Simulation summary

- NaAu3Se2 [P-3m1]: HSE06 energy of formation -0.4 eV/atom
- LiCaCl3 [Cmc2_1, #36]: PBE energy of formation -2.2 eV/atom
- BaFeO3 [C2/c, #15]: r2SCAN+U energy of formation -2.1 eV/atom
- CuHgSi3As5 [P1, #1]: r2SCAN energy of formation -0.1 eV/atom
- FeSi-type RhSn: r2SCAN energy of formation -0.5 eV/atom
- CaAg3Ge2 [Imma, #74]: r2SCAN energy of formation -0.1 eV/atom
- lithium aluminum nitride [Ibam, #72]: r2SCAN energy of formation -0.9 eV/atom; vs measured: Li3AlN2 (Ia-3): formation enthalpy -0.981 eV/atom (298 K, calorimetry)
- Cs4HgBi2 [P21/m]: r2SCAN+rVV10 energy of formation -0.5 eV/atom
- NaLuHf2O6 [Pmn2_1, #31]: r2SCAN+rVV10 energy of formation -3.6 eV/atom
- Ca7YIr2 [Cm, #8]: PBE energy of formation -0.3 eV/atom
- Zr3Cr2Ga3 [P6_3/mcm, #193]: PBEsol energy of formation -0.4 eV/atom
- silver tetracyanoborate [P-43m, #215]: r2SCAN energy of formation 0.3 eV/atom
- KYCu2O4 [P4/mmm]: r2SCAN energy of formation -1.9 eV/atom
- La2NiH6 [P3m1, #156]: r2SCAN energy of formation -0.6 eV/atom
- Zr2IrAl3 [R-3m, #166]: r2SCAN energy of formation -0.8 eV/atom
- Fe4BeSi4 [I4mm, #107]: r2SCAN energy of formation -0.3 eV/atom